At the PET-OMat-S (machine-learned potential) level, Ca2CuZn [R3m, #160] (remark: doubtful: it includes the strain energy of another functional's geometry) shows a formation energy of -0.17 eV per atom. According to DFT (LDA), Na3BrF2 [P-3m1, #164] has a formation energy of -2.51 eV per atom. At the DFT-r2SCAN level, SnGe4Se4Te [R3m] (-0.75% biaxial strain in the (0001) plane) (remark: doubtful: the gap is so narrow that the bands may be crossed or inverted) shows a computed smallest direct gap of 0.578 eV. At the Tersoff (force field) level, B3 zinc oxide (+3% axial strain in the [001] direction) shows an energy relative to the unstrained cell of 4.254 meV/atom and a uniaxial stress, positive in tension of 4.106 GPa. According to DFT-HSE06, CuCrO2 (cuprous chromite) [Cmcm, #63] ([100] axis strained by +3%, remaining dimensions unchanged) has a magnetic moment of 0.00 μB per atom. At the DFT-PBEsol level, YScGe2 [Amm2] shows a phonon-limited resistivity at 300 K of 24.7 μΩ cm. According to DFT-PBEsol, Sr2Zn2In2Al3Ga [C2] has a volume of 22.0 Å³ per atom. At the PET-OMat-S (machine-learned potential) level, W2IrNi [P4/mmm, #123] shows a bulk modulus of 281 GPa. At the DFT-PBEsol level, orthorhombic lanthanum tantalate shows a static dielectric constant of 45.8. In the lab, LaTaO4 (monoclinic P21/c) shows a static permittivity of 21.2 (ceramic, 300 K, infrared reflectivity fit). At the GFN1-xTB (tight binding) level, zinc-blende gallium nitride (-2.4% biaxial (001) strain at constant perpendicular cell length) shows an energy relative to the unstrained cell of 10.80 meV/atom and a mean in-plane stress, positive in tension of -5.889 GPa. At the PET-OMAD-S (machine-learned potential) level, MgZn5Te6 [P3m1, #156] shows a shear modulus (Hill average) of 20.31 GPa, a Young's modulus (Hill average) of 53.07 GPa, an elastic constant C11 of 74.70 GPa, an elastic constant C12 of 34.48 GPa, an elastic constant C13 of 26.75 GPa and an elastic constant C33 of 85.82 GPa. At the DFT-PBEsol level, Bi2ScAlO6 [R3, #146] shows a volume of 12.2 Å³ per atom. At the SOGGA level, HgPbSn2S3Se [Pm, #6] (remark: without LO-TO splitting) shows a highest zone-center phonon of 241 cm⁻¹. At the rev-vdW-DF2 level, Mg2TiAl [F222] (remark: doubtful: it relaxed to a cell whose proportions differ from the given one's by over 8%) shows a volume of 18.6 Å³ per atom. At the DFT-PBEsol level, Co2AlGe [P4/mmm] (on the lattice of Co2AlSi) shows a lowest optical phonon at the zone centre (negative if imaginary) of 170.0 cm⁻¹. At the DFT-HSE06 level, SnS2 [Fd-3m] shows a lattice constant a of 10.42 Å, a density of 4.288 g/cm³, a mean distance to the nearest neighbour of 2.567 Å and a mean distance from S to its 3 nearest neighbours of 2.567 Å. In the lab, SnS2 (α) shows a density of 4.5 g/cm³.